Calculations on WMo₂GeSi₅ (space group Cm, monoclinic) with DFT-PBEsol yield a volume of 13.6 Å³/atom.
Calculations on ordered Na₀.₅Li₀.₅NbO₃ (space group R3, rhombohedral) (at 12 GPa) with PET-OMAD-S+D3(BJ) (machine-learned potential) yield a volume of 10.2 Å³/atom.
Calculations on ScLuO3 (space group P3m1) (+3.6% biaxial strain in the (0001) plane) with DFT-PBE yield an average in-plane stress (tensile positive) of 9.302 GPa.
Calculations on Mg3Zn2O5 (space group R-3m) with r2SCAN+rVV10 yield a hole conductivity effective mass (directional harmonic mean) of 1.125 mₑ.
With DFT-PBE, we obtain for ordered Sn₀.₂₅Si₀.₇₅ (space group Pmma, orthorhombic) (+1.5% uniaxial strain along [010]) (remark: doubtful: the k-mesh, or the interpolation on it, may be too coarse) a N(E) within ~0.2 eV of EF of 0.167 states/eV per atom.
With DFT-HSE06, we obtain for stannite copper cadmium tin selenide a calculated electronic band gap of 0.61 eV. In experiments on it, the band gap is 0.98 eV.
With r2SCAN+rVV10, we obtain for Sc₃YAlN₅ (space group R3m, rhombohedral) a volume of 11.3 Å³/atom.
Calculations on titania (space group Fd3̄m, cubic) (-1.5% biaxial strain in the (001) plane) with PBE+U yield a strain energy of 1.997 meV/atom and an average in-plane stress (tensile positive) of -0.828 GPa.
Calculations on CrPdOSe (space group Cm) with PET-OMat-S (machine-learned potential) (remark: doubtful: it relaxed to a cell whose proportions differ from the given one's by over 8%) yield a volume of 16.0 Å³/atom.
Calculations on SnGeSi6 (space group R3m) (+2.4% biaxial strain in the (0001) plane) with B3PW91 (remark: doubtful: the step to a band edge, which was taken from another method's bands, may not hold here) yield a calculated electronic band gap of 0.87 eV.
Calculations on Ba₂TiSnO₆ (space group P4/mmm, tetragonal) with DFT-PBEsol (remark: doubtful: it includes the strain energy of another functional's geometry) yield a formation enthalpy of -2.75 eV/atom.
Calculations on Ge₂Sc₂Te₅ (space group P3̄m1, trigonal) with r2SCAN+rVV10 yield a theoretical density of 5.653 g/cc, an average nearest-neighbor distance ⟨dNN⟩ of 2.904 Å, a lattice parameter along the a axis of 4.166 Å, a lattice constant c of 17.06 Å and a ⟨dNN⟩ (Sc site, 3-fold coordination) of 2.835 Å.
Calculations on K₂BiSbO₆ (space group R3, rhombohedral) (-3% biaxial strain in the (10-10) plane) with DFT-PBE yield a strain energy of 10.29 meV/atom and an average in-plane stress (tensile positive) of -3.130 GPa.
Calculations on tetragonal perovskite barium titanium oxide with r2SCAN+rVV10 yield a calculated lowest direct band-gap energy E_dir of 2.567 eV. Experimentally, BaTiO3 (P4mm) has a smallest direct gap of 3.05 eV (tetragonal, single crystal, 298 K, from k^2 extrapolation, optical absorption edge).
Calculations on HgV₂P₄O₁₄ (space group P1̄, triclinic) (-3% biaxial strain in the (010) plane) with DFT-r2SCAN yield a volume of 11.8 Å³/atom. Experiment gives unstrained HgV2P4O14 (P-1) a volume of 12.29 Å³/atom (diffraction).
Calculations on GeBiSb3Te7 (space group P3m1) with rev-vdW-DF2 yield a formation enthalpy of -0.14 eV/atom.